DFT results

When SrRh2Cu3 (P6/mmm) is calculated with PBEsol, the volume is 15.9 Å³/atom.
We ran PBE on cubic Si3(BO3)4 (P-43m) and found that its volume is 18.6 Å³/atom.
We ran r2SCAN+U on LiFe3O6 (R3) and found that its volume is 9.7 Å³/atom.
We ran r²SCAN on tetragonal Ce2Sb (I4/mmm) and found that its volume is 31.1 Å³/atom. In the lab, it shows a volume of 30.65 Å³/atom (293 K, diffraction).
We ran HSE06 on calciotantite (CaTa4O11) and found that its volume is 12.8 Å³/atom. In the lab, CaTa4O11 (P6322) shows a volume of 12.84 Å³/atom (diffraction).
When orthorhombic BiCuSCl2 (Cmcm) is calculated with r2SCAN+D4, the volume is 21.5 Å³/atom. In the lab, BiCuSCl2 (Cmcm) shows a volume of 21.81 Å³/atom (diffraction).
When rhombohedral CsGeCl3 (R3m) is calculated with r2SCAN+rVV10, the volume is 30.8 Å³/atom.
We ran r²SCAN on tetragonal RbGaH2 (I41/amd) and found that its volume is 19.4 Å³/atom. In experiments on RbGaH2 (Pnma), the volume is 19.94 Å³/atom (298 K, diffraction).
When triclinic KVMoO6 (P1) is calculated with r2SCAN+rVV10, the volume is 14.4 Å³/atom.
When BaFeBr4 (P-421c) is calculated with r²SCAN, the volume is 34.0 Å³/atom.
We ran r2SCAN+U on cubic NiThO3 (Pm-3m) and found that its volume is 11.3 Å³/atom.
We ran r²SCAN on orthorhombic Mn6CoB6 (Cmmm) and found that its volume is 8.7 Å³/atom.
When tetragonal KLa2MnS5 (I4/mcm) is calculated with r²SCAN, the volume is 24.6 Å³/atom.
We ran HSE06 on tetragonal Sr2MnRuO6 (I4/m) and found that its volume is 11.9 Å³/atom.
We ran r2SCAN+U+rVV10 on monoclinic Tl8Co3Cl14 (C2/m) and found that its volume is 26.7 Å³/atom.
We ran PBE on C16 Zr2Ni (I4/mcm) and found that its volume is 18.5 Å³/atom. Experiment gives it a volume of 18.32 Å³/atom (diffraction).
When tetragonal ScCo2Si2 (P4/nmm) is calculated with r²SCAN, the volume is 13.4 Å³/atom.
When rhombohedral Ba3Zr4SnO12 (R3m) is calculated with r²SCAN, the volume is 14.9 Å³/atom.
We ran r²SCAN on MgCuAs (F-43m) and found that its volume is 16.9 Å³/atom. Experiment gives MgCuAs (P4/nmm) a volume of 16.31 Å³/atom (diffraction).
When orthorhombic Li4Fe3MoO8 (C222) is calculated with r2SCAN+U, the volume is 9.2 Å³/atom.
When TlBiO2I (P4/mmm) is calculated with r2SCAN+rVV10, the volume is 21.5 Å³/atom.
When hexagonal CuS (P6522) is calculated with PBE, the volume is 15.8 Å³/atom. In experiments on CuS (P63/mmc), the volume is 16.96 Å³/atom (295 K, diffraction).
We ran r²SCAN on orthorhombic Li4PdO3 (Pmmm) and found that its volume is 9.3 Å³/atom.
We ran r²SCAN on rhombohedral Ca3FeRhO6 (R-3c) and found that its volume is 11.8 Å³/atom. In the lab, it shows a volume of 11.94 Å³/atom (diffraction).